* LaYAl2O6 in P-3m1: revTPSS mean atomic volume 12.7 Å³/atom
* monoclinic ordered Ga₀.₁₂₅Al₀.₈₇₅As₀.₅Sb₀.₅ in Cm, no. 8, -1.5% biaxial strain in the (100) plane: PET-MAD-S 1.6 (machine-learned potential) mean atomic volume 25.5 Å³/atom
* HfNbCN in P4/mmm: SevenNet-l3i5 (machine-learned potential) mean atomic volume 11.6 Å³/atom
* Hf3ZrTi2N6 in P-1, +1.6% biaxial strain in the (001) plane: DFT-PBEsol (remark: doubtful: it relaxed to a cell whose proportions differ from the given one's by over 8%) mean atomic volume 11.0 Å³/atom
* rhombohedral CsBe₂BO₃F₂ in R32, no. 155: DFT-PBEsol mean atomic volume 13.5 Å³/atom; vs experimental value: volume = 13.58 Å³/atom (293 K, diffraction)
* orthorhombic Co₃Ni₃Cd₂N₂ in Pmmm, no. 47, +4.5% uniaxial strain along [100]: DFT-PBEsol mean atomic volume 11.1 Å³/atom
* TaNb2P3 in Immm: MACE-MPA-0 (machine-learned potential) mean atomic volume 15.1 Å³/atom
* trigonal TiPI in P3m1, no. 156, at 1 GPa: rVV10 mean atomic volume 24.5 Å³/atom
* tetragonal MoFeGa in I4mm, no. 107: DFT-PBEsol (remark: doubtful) mean atomic volume 13.0 Å³/atom
* trigonal lutetium(III) fluoride (LuF₃) in P3̄m1, no. 164: RPBE mean atomic volume 14.8 Å³/atom
* NaCl-type stannous selenide: DFT-PBEsol mean atomic volume 26.2 Å³/atom; vs experimental value: volume = 27.27 Å³/atom (diffraction)
* rhombohedral LiCoOSe in R3m, no. 160, at 3 GPa: PET-OMat-S (machine-learned potential) mean atomic volume 12.1 Å³/atom
* hexagonal Sn₃As₄ in P6₃/m, no. 176: DFT-PBEsol mean atomic volume 31.6 Å³/atom
* cubic Ag₂LiScI₆ in Fm3̄m, no. 225, at 6 GPa: DFT-PBE mean atomic volume 30.4 Å³/atom
* trigonal ordered W₀.₅Mo₀.₅Se₁.₅Te₀.₅ in P3m1, no. 156, -0.8% uniaxial strain along [0001]: PBE+D3(BJ) mean atomic volume 20.7 Å³/atom
* monoclinic PbCdSnTe₃ in Cm, no. 8, +1.5% uniaxial strain along [100]: PET-OMat-S (machine-learned potential) mean atomic volume 33.1 Å³/atom
* orthorhombic CoFe₂Ni in Cmmm, no. 65: DFT-PBE mean atomic volume 11.3 Å³/atom
* monoclinic TiTa₂Nb₂N₅ in C2/m, no. 12, -1% biaxial strain in the (001) plane: SevenNet-l3i5 (machine-learned potential) mean atomic volume 10.6 Å³/atom
* orthorhombic ordered MgS₀.₂₅Se₀.₂₅Te₀.₅ in Amm2, no. 38: DFT-PBEsol mean atomic volume 28.5 Å³/atom
* cubic Cu₃Sn₄O₁₂ in Im3̄, no. 204: DFT-PBEsol mean atomic volume 11.6 Å³/atom
* cubic iridium monosilicide (IrSi) in P2₁3, no. 198: revPBE mean atomic volume 13.6 Å³/atom; vs experimental value: IrSi (Pnma): volume = 13.99 Å³/atom (diffraction)
* 39R-SiC in R3m, +1.5% biaxial strain in the (11-20) plane: EDIP (force field) mean atomic volume 10.6 Å³/atom; vs experimental value: unstrained SiC (P3m1): volume = 10.35 Å³/atom (diffraction)
* rhombohedral PtCu₆ in R3̄m, no. 166: GFN1-xTB (tight binding) mean atomic volume 14.5 Å³/atom
* CuO in P42/mmc, -4.5% biaxial strain in the (001) plane: DFT-PBE mean atomic volume 10.6 Å³/atom; vs experimental value: unstrained CuO (C2/c): volume = 10.13 Å³/atom (diffraction)
* trigonal ordered Mg₀.₅Zn₀.₅O in P3m1, no. 156: SevenNet-l3i5 (machine-learned potential) mean atomic volume 12.3 Å³/atom
* W4S3Se4Te in P3m1, at 2 GPa: r²SCAN+D3(BJ) mean atomic volume 19.3 Å³/atom
* Mg3Au in P63/mmc, -1.6% biaxial strain in the (0001) plane: optB88-vdW mean atomic volume 20.0 Å³/atom; vs experimental value: unstrained Mg3Au (P63/mmc): volume = 19.72 Å³/atom (diffraction)
* SiGe in Pmma: GFN1-xTB (tight binding) mean atomic volume 23.1 Å³/atom
* monoclinic NbMoCN in C2, no. 5, -2% biaxial strain in the (001) plane: SevenNet-0 (machine-learned potential) mean atomic volume 10.8 Å³/atom
* hexagonal silver indium disulfide (AgInS₂) in P6₃/mmc, no. 194: DFT-PBEsol mean atomic volume 19.5 Å³/atom; vs experimental value: AgInS2 (R-3m): volume = 19.76 Å³/atom (diffraction)
* orthorhombic W₂O₃Se₃ in Cmm2, no. 35, at 4 GPa: DFT-PBEsol mean atomic volume 20.8 Å³/atom
* rhombohedral ordered AlAs₀.₅Sb₀.₅ in R3m, no. 160: DFT (LDA) mean atomic volume 25.3 Å³/atom